First-principles data

With PBEsol+D3(BJ), we obtain for an isolated sheet of alpha-bismuth selenide (thickness of 2 layers) a calculated direct band gap of 0.508 eV. Measurements on Bi2Se3 (tetradymite-type layered, R-3m) find an optical gap of 0.82 eV (few layers, film, 2 layers, optical absorption).
With DFT (PBE), we obtain for the (11-20) surface of InGaAlAs3 (indium gallium aluminum arsenide) [P3m1] (4.1 Å thin film) an ionization energy of 5.2 eV.